Within HSE06 hybrid DFT, rhombohedral ordered Cd0.5Mg0.5S0.5Se0.5 (#160) is found to have an atomic volume of 25.8 Å^3/atom.

Within r²SCAN+rVV10, triclinic RuTeCl (#2) (62% unlike-species pairs, P-1 ordering) is found to have an atomic volume of 23.2 Å^3/atom.

Within HSE06 hybrid DFT, Zn3MgO (Pm-3m) is found to have an atomic volume of 15.6 Å^3/atom.

InAl3P4 (Amm2) (-2% biaxial strain in the (100) plane) was studied in DFT (PBEsol), where its atomic volume equals 21.0 Å^3/atom.

Within r2SCAN meta-GGA, hexagonal YZnSb (yttrium zinc antimonide) (#194) is found to have an atomic volume of 23.1 Å^3/atom.

Within r²SCAN+D3(BJ), triclinic C14H12O8S4 (#2) (+0.5% uniaxial strain parallel to [001]) is found to have an atomic volume of 11.1 Å^3/atom. In experiments on unstrained C14H12O8S4 (P-1), the volume is 11.43 Å³/atom (100 K, diffraction).

rhombohedral TaTiSi2 (tantalum titanium silicide) (#166) was studied in PET-MAD-S 1.6 (machine-learned potential), where its atomic volume equals 16.5 Å^3/atom.

YScAlIn3Te6 (C2) (C2 order with 47% unlike pairs) was studied in PET-OMat-S (machine-learned potential), where its atomic volume equals 32.8 Å^3/atom.

Within SevenNet-l3i5 (machine-learned potential), vacancy-ordered double perovskite Rb2SeBr6 (+1.2% uniaxial strain parallel to [111]) is found to have an atomic volume of 35.9 Å^3/atom.

Nb2Mo5 (C2/m) (+3% biaxial strain in the (001) plane) was studied in DFT (PBEsol), where its atomic volume equals 16.5 Å^3/atom.

monoclinic C22H14N2 (#14) was studied in r²SCAN+D3(BJ)-ATM, where its atomic volume equals 9.2 Å^3/atom. Measurements on it find a volume of 9.59 Å³/atom (293 K, diffraction).

Within rVV10, C7H3ClN2O2 (P-1) is found to have an atomic volume of 12.1 Å^3/atom. Experimentally, it has a volume of 12.91 Å³/atom (294 K, diffraction).

orthorhombic MoFe2B4 (molybdenum iron boride) (#71) ((001) biaxial strain, ε = +2%) was studied in r2SCAN meta-GGA, where its atomic volume equals 8.5 Å^3/atom. Experiment gives unstrained MoFe2B4 (Immm) a volume of 8.47 Å³/atom (diffraction).

Within DFT (PBEsol), tetragonal HgLi2SiSe4 (#121) is found to have an atomic volume of 23.5 Å^3/atom.

Na2MoF6 (P-31m) was studied in r2SCAN meta-GGA (remark: doubtful), where its atomic volume equals 13.2 Å^3/atom.

tetragonal Hf-Pd-In compound HfPd2In (#123) ((001) biaxial strain, ε = -0.8%) was studied in MACE-MPA-0 (machine-learned potential), where its atomic volume equals 18.4 Å^3/atom.